Simulation summary

In experiments on BiO2 (C2/c), the optical gap is 2.0 eV (at an unstated temperature). Within DFT (PBE), BiO2 (space group C2/c) is found to have a computed band gap of 0.97 eV.
Within hybrid DFT (HSE06), SiO(SO4) (space group C2/c) is found to have a computed band gap of 7.49 eV.
Within hybrid DFT (HSE06), KNaCdTe2 (space group P2/m) is found to have a computed band gap of 2.02 eV.
Within DFT (PBE), MgP4 (space group P21/c) is found to have a computed band gap of 0.54 eV.
Within hybrid DFT (HSE06), Mn2Be3Ge (space group P63/mmc) is found to have a computed band gap of 0.00 eV.
Within DFT (r2SCAN), Mn3FeB4 (space group Pm) is found to have a computed band gap of 0.00 eV.
Within r²SCAN+D4, S3O4Br6 (space group C2) is found to have a computed band gap of 2.41 eV.
When Cs2AgSbBr6 (Fm-3m) is measured, the band gap is 1.64 eV (double perovskite, indirect). Within DFT (r2SCAN), Cs2AgSbBr6 double perovskite (space group Fm-3m) is found to have a computed band gap of 1.13 eV.
Within r²SCAN+U, Mg4NiO5 (space group R-3m) is found to have a computed band gap of 3.96 eV.
Cs2Hg(SeO3)2 (space group R-3m) was studied in hybrid DFT (HSE06), where its computed band gap equals 3.63 eV.
Experimentally, PbI2 (P-3m1) has a band gap of 2.6 eV (300 K). 6R-PbI2 (space group R-3m) was studied in hybrid DFT (HSE06), where its computed band gap equals 2.93 eV.
Within PBE0, BaSiO3 (space group Cmc21) is found to have a computed band gap of 6.50 eV.
ScTiFe4 (space group P63mc) was studied in DFT (r2SCAN), where its computed band gap equals 0.00 eV.
Te2Cl (space group Fmmm) was studied in hybrid DFT (HSE06), where its computed band gap equals 0.00 eV.
Tl2MnFeS4 (space group C2) was studied in DFT (r2SCAN), where its computed band gap equals 0.05 eV.
Within r²SCAN+D4, HfRhBi (space group F-43m) is found to have a computed band gap of 0.58 eV.